{"formula": "cesium gold rhodium fluoride Cs2AuRhF6", "sg": "Fm-3m", "case": "with the lattice vectors of Cs2AgRhF6", "xc": "r2SCAN meta-GGA", "onset of the high-absorption region (α ≥ 10/μm) [eV]": 1.943, "reflectivity R(λ = 589 nm) [%]": 25.71, "n(589 nm)": 2.664, "Im(ñ) at 589 nm": 0.958, "n(193 nm)": 1.861, "Im(ñ) at 193 nm": 0.585}
{"formula": "SO2 (sulphur dioxide)", "sg": "Aea2", "case": "[100] axis strained uniaxially by -0.8%", "xc": "r2SCAN+D3(BJ)", "onset of the high-absorption region (α ≥ 10/μm) [eV]": 3.821, "reflectivity R(λ = 589 nm) [%]": 7.944, "n(589 nm)": 1.785, "Im(ñ) at 589 nm": 0.000, "n(193 nm)": 1.202, "Im(ñ) at 193 nm": 0.058, "expt.": "SO2 (Aea2): refractive index = 1.48 (film, at 670 nm, 85 K, two-angle laser interferometry)"}
{"formula": "BaSrLaBiO6", "sg": "Cm", "case": "with the lattice vectors of BaSrLaTaO6", "xc": "r2SCAN meta-GGA", "onset of the high-absorption region (α ≥ 10/μm) [eV]": 3.519, "reflectivity R(λ = 589 nm) [%]": 13.71, "n(589 nm)": 2.176, "Im(ñ) at 589 nm": 0.000, "n(193 nm)": 2.961, "Im(ñ) at 193 nm": 0.503}
{"formula": "magnesium beryllium sulfide MgBe2S3", "sg": "Cc", "xc": "LC-ωPBE", "onset of the high-absorption region (α ≥ 10/μm) [eV]": 10.53, "reflectivity R(λ = 589 nm) [%]": 8.672, "n(589 nm)": 1.835, "Im(ñ) at 589 nm": 0.000, "n(193 nm)": 2.001, "Im(ñ) at 193 nm": 0.000}